According to TPSSh, wurtzite gallium(III) arsenide ((11-20) in-plane biaxial strain of +1.5%) has a V/N of 23 Å³ per atom. Experimentally, unstrained GaAs (F-43m) has a volume of 22.59 Å³/atom (diffraction).
At the r2SCAN level, Mg3Y3CuSi2 [#189] shows a V/N of 21 Å³ per atom.
At the r2SCAN level, Zn6SSe2Te3 [Pm] shows a V/N of 25 Å³ per atom.
According to PET-MAD-S 1.6 (machine-learned potential), TiPtSi [F-43m] (-0.5% biaxial strain in the (001) plane) has a V/N of 17 Å³ per atom.
According to HISS, RbLiHgF6 [P312] has a V/N of 17 Å³ per atom.
According to r2SCAN, Rh2PtAl3 [P4/mmm] has a V/N of 14 Å³ per atom.
According to r2SCAN, Sr2NH (strontium nitride hydride) [#164] has a V/N of 20 Å³ per atom.
According to HSE06, Li3LaSb2 [P-3m1] has a V/N of 23 Å³ per atom.
At the PET-MAD-S 1.6 (machine-learned potential) level, Ca2MgGa3 [#166] shows a V/N of 22 Å³ per atom.
At the LDA level, LuZrRu2 [Fm-3m] shows a V/N of 17 Å³ per atom.
At the vdW-DF level, Ti3RuCd2 [#123] shows a V/N of 18 Å³ per atom.
At the r2SCAN level, K2CdGeO4 [#82] shows a V/N of 17 Å³ per atom.